Zr2Co in I4/mcm / PET-OMat (a learned potential that was trained on PBE), at its own relaxed structure and not DFT's / E_f: -0.26 eV per atom; vs observed: formation enthalpy = -79.3 kJ/mol (by direct synthesis calorimetry)
Cu3SbSe4 in I-42m / MS2 / bulk modulus B: 65 GPa
LuCoC₂ in Amm2, #38 / HSE06+D3 / unit-cell parameter a: 3.354 Å / unit-cell edge length b: 4.393 Å / c-axis lattice parameter: 5.927 Å; vs observed: a = 3.421, b = 4.488, c = 5.989 Å (295 K, powder X-ray diffraction, on the paper's own axes)
Fe2TiO4 in Imma / RPBE / unit-cell parameter a: 5.939 Å / unit-cell edge length b: 6.065 Å / c-axis lattice parameter: 8.701 Å
orthorhombic SiSe₂ in Ibam, #72, geometry from r2SCAN plus rVV10 nonlocal correlation / G0W0 from HSE06 / calculated bandgap energy: 3.70 eV; vs observed: SiSe2 (phase not stated): band gap = 2.4 eV
D022 TaPd3 in I4/mmm / vdW-DF-cx / E_f: -0.52 eV per atom; vs observed: formation enthalpy = -144.4 kJ/mol (direct synthesis calorimetry at 1473 K)
Cs₂AgF₄ in Cmce, #64 / HSE / unit-cell parameter a: 14.258 Å / unit-cell edge length b: 6.594 Å / c-axis lattice parameter: 6.605 Å
Ag₂GeS₃ in Cmc2₁, #36 / HSEsol / E_f: -0.31 eV per atom; vs observed: formation enthalpy = -198 kJ/mol, or -0.342 eV/atom (298 K, EMF)
covellite CuS in P63/mmc / optB88-vdW / E_f: -0.26 eV per atom; vs observed: formation enthalpy = -53.1 kJ/mol, or -0.275 eV/atom (covellite, 298.15 K)
inyoite (CaB₃O₃(OH)₅·4H₂O) / r²SCAN+rVV10 / unit-cell parameter a: 8.249 Å / unit-cell edge length b: 11.903 Å / c-axis lattice parameter: 10.501 Å / angle between the a and c axes: 114.46 deg
MnGeAs2 in I-42d / optB86b-vdW / E_f: 0.05 eV per atom
AuGa₂ in Fm3̄m, #225 / r²SCAN0 / unit-cell parameter a: 6.033 Å; vs observed: a = 6.06 Å (C1 (fluorite or antifluorite type))
K₂AgVS₄ in Fddd, #70 / HSE / calculated direct band gap: 2.48 eV
diopside (CaMgSi₂O₆) in C2/c, #15 / HSE06+D3 / calculated direct band gap: 7.20 eV
monoclinic Bi₂O₃, based on the r2SCAN crystal structure / G0W0 from HSE06 / calculated bandgap energy: 3.87 eV; vs observed: band gap = 2.8 eV (approximate)
Cs₂Cd₃Te₄ in Ibam, #72 / vdW-DF-cx / E_f: -0.70 eV per atom
dolomite CaMg(CO₃)₂ / r²SCAN+rVV10 / cohesive energy per atom: 6.03 eV per atom
Li₂ZrF₆ in P3̄1m, #162 / HSE / highest Γ-point phonon frequency including LO-TO splitting: 627 cm-1
rock salt NbC in Fm3̄m, #225 / r²SCAN+D3 / ν_TO(Γ): 522 cm-1; vs observed: zone-centre TO phonon = 17 THz (zone-centre optical mode, TO and LO not distinguished)
Gd(NO₃)(OH)₂ in P2₁, #4 / rVV10 / Gd spin moment: 6.83 μ_B
inverse Heusler Fe₂CoSi in F4̄3m, #216 / BLYP / unit-cell parameter a: 5.683 Å; vs observed: a = 5.64 Å (polycrystal, 295 K, powder X-ray diffraction)
diaspore (AlO(OH)) in Pnma / BLYP / V/N: 7.8 A^3/atom; vs observed: volume = 7.38 Å³/atom (diffraction)
B2 YRh in Pm-3m / r²SCAN0 / E_f: -1.09 eV per atom; vs observed: formation enthalpy = -152 kJ/mol, or -0.789 eV/atom
211 MAX phase Nb₂AlC / RPBE (remark: the same as without the splitting, since it is a metal in RPBE) / highest Γ-point phonon frequency including LO-TO splitting: 623 cm-1